Computed values

[PBE] GaAlN2 [P3m1, trigonal]: volume = 11.2 Å³/atom
[SevenNet-0 (machine-learned potential)] cubic ZnSe, under biaxial strain of +2% in the (111) plane: volume = 24.3 Å³/atom; vs expt.: unstrained ZnSe (F-43m): volume 22.55 Å³/atom (diffraction)
[MACE-MPA-0 (machine-learned potential)] MnS [Cmc2_1, orthorhombic], [100] axis strained uniaxially by -0.75%: volume = 23.0 Å³/atom; vs expt.: unstrained MnS (F-43m): volume 21.95 Å³/atom (diffraction)
[PBEsol] YLuO3 [P3m1, trigonal]: volume = 12.9 Å³/atom
[PBE] AuCuSn8 [C222, orthorhombic], [010] axis strained uniaxially by -0.8%: volume = 25.4 Å³/atom
[PBEsol] Mg5Cd3S8 [P222, orthorhombic], [100] axis strained uniaxially by +1%: volume = 23.4 Å³/atom
[PBEsol] TaSbO5 [I4mm, tetragonal]: volume = 18.4 Å³/atom
[PET-OMat-S (machine-learned potential)] MnIrGa2 [P4/mmm, tetragonal]: volume = 14.1 Å³/atom
[LDA] ScTe [Fm-3m, cubic]: volume = 23.8 Å³/atom; vs expt.: ScTe (P63/mmc): volume 24.71 Å³/atom (293 K, diffraction)
[PBE] K2TeBr6 [Fm-3m, cubic], at 2 GPa: volume = 32.1 Å³/atom; vs expt.: K2TeBr6 (P21/c) at ambient pressure: volume 33.61 Å³/atom (diffraction)
[PBE] La2Sc2Si3 [P-6m2, hexagonal]: volume = 29.2 Å³/atom
[PBE] rocksalt HfN [Fm-3m, cubic] (remark: doubtful): volume = 11.7 Å³/atom; vs expt.: volume 11.53 Å³/atom (diffraction)
[SevenNet-l3i5 (machine-learned potential)] LiNa2CuSe2 [P-6m2, hexagonal]: volume = 20.3 Å³/atom
[PBEsol] ZnPtF6 [R-3, rhombohedral], [11-20] axis strained uniaxially by +0.5%: volume = 12.4 Å³/atom; vs expt.: unstrained ZnPtF6 (R-3): volume 12.37 Å³/atom (diffraction)
[PBE] CdHgTe2 [R3m, rhombohedral], [0001] axis strained uniaxially by +3%: volume = 37.5 Å³/atom
[PET-OMAD-S (machine-learned potential)] WCoSi [Amm2, orthorhombic], [010] axis strained uniaxially by -0.8%: volume = 12.0 Å³/atom
[PBEsol] zincblende CdSe [F-43m, cubic]: volume = 28.2 Å³/atom; vs expt.: CdSe (P63mc): volume 28.05 Å³/atom (diffraction)
[MACE-MPA-0 (machine-learned potential)] Ag2TaNbO6 [C2, monoclinic]: volume = 16.8 Å³/atom
[PBEsol] Ba3SrZr2O8 [Amm2, orthorhombic], [001] axis strained uniaxially by +3%: volume = 16.5 Å³/atom
[r2SCAN] PtNi3Al4 [P4/mmm]: volume = 12.4 Å³/atom
[SevenNet-l3i5+D3(BJ) (machine-learned potential)] MgZn5O6 [P31m], -2.25% biaxial strain in the (0001) plane: volume = 11.8 Å³/atom
[AM05] Ba2ZrSnO6 [P4/mmm, tetragonal]: volume = 14.4 Å³/atom
[PBE] LiCaGaAs2 [P3m1, trigonal]: volume = 22.0 Å³/atom
[CHGNet 0.3.0 (machine-learned potential)] Cr2S3 [R-3], +1.6% uniaxial strain along [0001]: volume = 17.6 Å³/atom
[SevenNet-0 (machine-learned potential)] Hf3SiO8 [P2/m, monoclinic], at 8 GPa: volume = 11.1 Å³/atom
[LAK] Sr2InNbO6 [P4/mmm]: volume = 14.3 Å³/atom; vs expt.: Sr2InNbO6 (P21/c): volume 13.35 Å³/atom (diffraction)
[PBE+U] Cu2V2O6Te [C2/m, monoclinic]: volume = 14.2 Å³/atom
[r2SCAN] C15 ScAl2 [Fd-3m, cubic]: volume = 18.0 Å³/atom
[PET-OMat-S (machine-learned potential)] Ni3Sn2Bi2 [C2/m, monoclinic], under biaxial strain of +0.75% in the (001) plane: volume = 19.9 Å³/atom
[r2SCAN] In8SeSTe6 [Cmm2, orthorhombic], at 3 GPa: volume = 28.8 Å³/atom
[PBE+D3(BJ)] MoWP2Br2 [P-6m2, hexagonal]: volume = 18.0 Å³/atom
[GFN1-xTB (tight binding)] TiO2-II, under biaxial strain of -1.5% in the (100) plane: volume = 9.0 Å³/atom; vs expt.: unstrained TiO2 (P42/mnm): volume 10.39 Å³/atom (diffraction)